DyAl2Si2 (P-3m1): theory against experiment

Volume
- calculated, r²SCAN: 19.88 Å³/atom
- calculated, r2SCAN+rVV10: 19.76 Å³/atom
- lab: 19.93 Å³/atom (diffraction)